Computed values

formula & symmetry & case & experiment & theory & cell volume per atom [Å³ per atom] \\
\hline
Nb$_{2}$VMo & F-43m, #216 & - & - & r²SCAN & 16.1 \\
RhCu2Al & F-43m & - & - & PBEsol & 12.5 \\
BaCu$_{4}$Sb$_{2}$ & Cmmm, #65 & - & - & r²SCAN+SOC & 21.2 \\
ZrTaGa & Imma, #74 & - & - & LDA & 17.9 \\
SrMg2Ag3 & P6/mmm & - & - & PBEsol & 22.1 \\
Ti$_{2}$NiAu & P4mm, #99 & +2.4% biaxial strain in the (100) plane & - & MACE-MPA-0 (machine-learned potential) & 15.6 \\
CeScSi & I4/mmm & -1% biaxial strain in the (001) plane & unstrained CeScSi (I4/mmm): volume 24.26 Å³/atom (diffraction) & SevenNet-0 (machine-learned potential) & 23.5 \\
Ge$_{4}$S$_{2}$Se$_{5}$Te & P3m1, #156 & - & - & rVV10 & 23.6 \\
Pb$_{5}$S$_{2}$Se$_{2}$Te & R3m, #160 & -1% uniaxial strain along [0001] & - & AM05 & 28.3 \\
ScHfC$_{2}$ & P6$_{3}$/mmc, #194 & - & - & PBEsol & 12.3 \\
KNa3Cu2As2 & Pm & - & - & r²SCAN+D3(BJ) & 21.8 \\
BrCl & Cm, #8 & - & - & LDA & 28.3 \\
Cs$_{2}$LaBiTe$_{4}$ & P2/m, #10 & - & - & vdW-DF-cx & 41.6 \\
BiF3 & Cmcm & - & BiF3 (Fm-3m): volume 12.09 Å³/atom (295 K, diffraction) & PBEsol & 13.5 \\
L12 Fe$_{3}$Ga & Pm-3m, #221 & +2% biaxial strain in the (001) plane & unstrained Fe3Ga (Pm-3m): volume 12.67 Å³/atom (diffraction) & PBEsol & 11.7 \\
Fr2AgGaF6 & Fm-3m & - & - & PBEsol & 17.4 \\
SrCa$_{3}$Pb$_{6}$Ga$_{2}$ & R3m, #160 & - & - & LDA & 28.1 \\
Au$_{3}$SF$_{2}$ & Immm, #71 & +2.4% uniaxial strain along [100] & - & vdW-DF2 & 19.2 \\
GeSi$_{3}$ & P-6m2, #187 & - & - & r²SCAN-L & 20.6 \\
TiTaV$_{2}$Ge$_{2}$ & P4mm, #99 & - & - & r²SCAN & 15.0 \\
Al$_{2}$PAs & P-4m2, #115 & at 2 GPa & - & r²SCAN & 21.1 \\
Al$_{4}$TiSnO$_{10}$ & Amm2, #38 & - & - & BEEF-vdW & 10.9 \\
RbLiMgSe$_{2}$ & I-4m2, #119 & - & - & r²SCAN & 26.3 \\
Cs$_{2}$La$_{2}$ZnCdTe$_{6}$ & Amm2, #38 & - & - & r²SCAN & 40.4 \\
CuIn$_{5}$ & P4/mmm, #123 & - & - & HSE06 & 23.7 \\
MgZn$_{3}$Se$_{3}$Te & Amm2, #38 & - & - & rMS-RPBEl & 25.7 \\
CaPd$_{2}$Sb & R-3m, #166 & - & - & r²SCAN & 21.6 \\
Pb$_{4}$SnSe$_{5}$ & R-3m, #166 & - & - & GFN1-xTB (tight binding) & 25.2 \\
IrPt2Al2 & P-3m1 & at 20 GPa & - & PET-OMAD-S (machine-learned potential) & 13.8 \\
MgLa$_{2}$SnO$_{6}$ & R-3, #148 & +0.8% uniaxial strain along [0001] & - & HSE06 & 12.9 \\
NbRuIr & P6$_{3}$/mmc, #194 & - & - & LDA & 14.7 \\
AgCuMgSnTe$_{4}$ & I-4, #82 & - & - & r²SCAN & 31.7 \\